First-principles data

1. BaIrRhO6 in P312, +0.5% uniaxial strain along [0001]: DFT-HSE06 (remark: without LO-TO splitting) ω_max(Γ) 724 cm⁻¹
2. InGaAsP in P-4m2, +0.75% uniaxial strain along [001]: PET-OMat-S (machine-learned potential) (remark: without LO-TO splitting) ω_max(Γ) 325 cm⁻¹
3. Ba2ZrPbO6 in Fm-3m, -1% uniaxial strain along [111]: DFT-r2SCAN (remark: without LO-TO splitting) ω_max(Γ) 755 cm⁻¹
4. CdZn4Te5 in Imm2: Stillinger-Weber (force field) (remark: without LO-TO splitting) ω_max(Γ) 276 cm⁻¹
5. K2AgRhH6 in P-3m1, on the lattice of Rb2AgRhH6: WC (remark: without LO-TO splitting) ω_max(Γ) 1821 cm⁻¹
6. Ga3AlPAs3 in R3m, at 6 GPa: GFN1-xTB (tight binding) (remark: without LO-TO splitting) ω_max(Γ) 386 cm⁻¹
7. Ti3CuZn2 in P4mm: PET-OMat-S (machine-learned potential) (remark: without LO-TO splitting) ω_max(Γ) 250 cm⁻¹
8. CaCu2Ag2 in I4/mmm: DFT-PBEsol (remark: without LO-TO splitting) ω_max(Γ) 255 cm⁻¹
9. Mg3BN3 in P63/mmc, +0.75% biaxial strain in the (0001) plane: DFT-PBEsol (remark: without LO-TO splitting) ω_max(Γ) 1805 cm⁻¹
10. CdAlAsS in R3m: DFT (LDA) (remark: without LO-TO splitting) ω_max(Γ) 414 cm⁻¹
11. Pb2CdSnS4 in R-3m, on the lattice of Pb2CdSnSe4: PET-OMat-S (machine-learned potential) (remark: without LO-TO splitting) ω_max(Γ) 207 cm⁻¹
12. MgCu2GeSe4 in I-42m, +1.5% uniaxial strain along [001]: PET-OMat-S (machine-learned potential) (remark: without LO-TO splitting) ω_max(Γ) 284 cm⁻¹
13. β-WO3 in Pbcn: DFT-PBEsol (remark: without LO-TO splitting) ω_max(Γ) 1063 cm⁻¹
14. Hg2MgSe2Te in Immm: DFT-PBEsol (remark: without LO-TO splitting) ω_max(Γ) 206 cm⁻¹
15. KO2Cl in Cmcm: DFT-PBEsol (remark: without LO-TO splitting) ω_max(Γ) 819 cm⁻¹
16. B8 BaO, -3% biaxial strain in the (11-20) plane: DFT-PBEsol (remark: without LO-TO splitting) ω_max(Γ) 444 cm⁻¹; vs lab value: unstrained BaO (Fm-3m): highest zone-centre phonon 146 cm⁻¹ (infrared TO mode)